{"formula": "InB5O8(OH)2", "sg": "C2", "xc": "r2SCAN meta-GGA", "remark": "without LO-TO splitting", "highest phonon wavenumber at q = 0 (without LO–TO splitting) [1/cm]": 2085}
{"formula": "alpha-PbO", "sg": "P4/nmm", "xc": "r²SCAN+rVV10", "remark": "without LO-TO splitting", "highest phonon wavenumber at q = 0 (without LO–TO splitting) [1/cm]": 421}
{"formula": "VAlMg₂O₆", "sg": "#146", "xc": "r2SCAN meta-GGA", "remark": "without LO-TO splitting", "highest phonon wavenumber at q = 0 (without LO–TO splitting) [1/cm]": 803}
{"formula": "AgMg₃C₄O₁₂", "sg": "#5", "xc": "r2SCAN meta-GGA", "remark": "without LO-TO splitting", "highest phonon wavenumber at q = 0 (without LO–TO splitting) [1/cm]": 1547}
{"formula": "MgSr₂P₂", "sg": "#72", "xc": "r²SCAN+rVV10", "remark": "without LO-TO splitting", "highest phonon wavenumber at q = 0 (without LO–TO splitting) [1/cm]": 360}
{"formula": "TiAlFeO₅", "sg": "#36", "xc": "r²SCAN+U", "remark": "without LO-TO splitting", "highest phonon wavenumber at q = 0 (without LO–TO splitting) [1/cm]": 808}
{"formula": "Al₂Sr₃P₄", "sg": "#58", "xc": "r²SCAN+rVV10", "remark": "without LO-TO splitting", "highest phonon wavenumber at q = 0 (without LO–TO splitting) [1/cm]": 439}
{"formula": "Dy2Cu(SO4)2(TeO3)2", "sg": "P-1", "xc": "r2SCAN meta-GGA", "remark": "without LO-TO splitting", "highest phonon wavenumber at q = 0 (without LO–TO splitting) [1/cm]": 1188}
{"formula": "Cr₃Ba₅O₁₂F", "sg": "#173", "xc": "r²SCAN+U", "remark": "without LO-TO splitting", "highest phonon wavenumber at q = 0 (without LO–TO splitting) [1/cm]": 890}
{"formula": "MnNa₅O₄", "sg": "#31", "xc": "r²SCAN+U", "remark": "without LO-TO splitting", "highest phonon wavenumber at q = 0 (without LO–TO splitting) [1/cm]": 593}
{"formula": "In₃Sr", "sg": "#194", "xc": "r2SCAN meta-GGA", "remark": "without LO-TO splitting", "highest phonon wavenumber at q = 0 (without LO–TO splitting) [1/cm]": 142}
{"formula": "Pt₃Ca₂O₈", "sg": "#12", "xc": "r2SCAN meta-GGA", "remark": "without LO-TO splitting", "highest phonon wavenumber at q = 0 (without LO–TO splitting) [1/cm]": 655}
{"formula": "Ca(H2PO2)2", "sg": "C2/c", "xc": "r²SCAN+rVV10", "remark": "without LO-TO splitting", "highest phonon wavenumber at q = 0 (without LO–TO splitting) [1/cm]": 2434}
{"formula": "Rb₂Si₄O₉", "sg": "#176", "xc": "r2SCAN meta-GGA", "remark": "without LO-TO splitting", "highest phonon wavenumber at q = 0 (without LO–TO splitting) [1/cm]": 1206}
{"formula": "C2H14Mn2N2O10P2", "sg": "P1", "xc": "r²SCAN+U+rVV10", "remark": "without LO-TO splitting", "highest phonon wavenumber at q = 0 (without LO–TO splitting) [1/cm]": 3542}
{"formula": "HgSe", "sg": "#62", "xc": "r²SCAN+rVV10", "remark": "without LO-TO splitting", "highest phonon wavenumber at q = 0 (without LO–TO splitting) [1/cm]": 197, "experiment": "HgSe (F-43m): highest zone-centre phonon 133 cm⁻¹ (90 K, Raman scattering)"}
{"formula": "MgIn", "sg": "P4/mmm", "xc": "r2SCAN meta-GGA", "remark": "without LO-TO splitting", "highest phonon wavenumber at q = 0 (without LO–TO splitting) [1/cm]": 201}
{"formula": "MgS", "sg": "R3m", "xc": "r2SCAN meta-GGA", "remark": "without LO-TO splitting", "highest phonon wavenumber at q = 0 (without LO–TO splitting) [1/cm]": 421, "experiment": "MgS (Fm-3m): highest zone-centre phonon 240 cm⁻¹ (infrared spectroscopy)"}
{"formula": "Nb₂CaBa₃O₉", "sg": "#164", "xc": "r2SCAN meta-GGA", "remark": "without LO-TO splitting", "highest phonon wavenumber at q = 0 (without LO–TO splitting) [1/cm]": 818, "experiment": "highest zone-centre phonon 820.5 cm⁻¹ (powder, 295 K, Raman)"}
{"formula": "Bi₄Au₃Nd₃", "sg": "#220", "xc": "r²SCAN+rVV10", "remark": "without LO-TO splitting", "highest phonon wavenumber at q = 0 (without LO–TO splitting) [1/cm]": 141}
{"formula": "ScAgBaF₆", "sg": "#163", "xc": "r2SCAN meta-GGA", "remark": "has imaginary modes; without LO-TO splitting", "highest phonon wavenumber at q = 0 (without LO–TO splitting) [1/cm]": 524}
{"formula": "Zn₇Ba₆F₂₆", "sg": "#12", "xc": "r2SCAN meta-GGA", "remark": "has imaginary modes; without LO-TO splitting", "highest phonon wavenumber at q = 0 (without LO–TO splitting) [1/cm]": 495}
{"formula": "SnSe₂O₆", "sg": "#205", "xc": "r2SCAN meta-GGA", "remark": "without LO-TO splitting", "highest phonon wavenumber at q = 0 (without LO–TO splitting) [1/cm]": 876}
{"formula": "MnBiSr₂S₅", "sg": "#36", "xc": "r2SCAN meta-GGA", "remark": "without LO-TO splitting", "highest phonon wavenumber at q = 0 (without LO–TO splitting) [1/cm]": 367}